Simulation summary

| formula | space group | case | functional | volume [Å³/atom] | measured |
|---|---|---|---|---|---|
| CaO | P63/mmc | +0.75% biaxial strain in the (0001) plane | r²SCAN+D4 | 13.8 | unstrained CaO (Fm-3m): volume = 13.92 Å³/atom (300 K, diffraction) |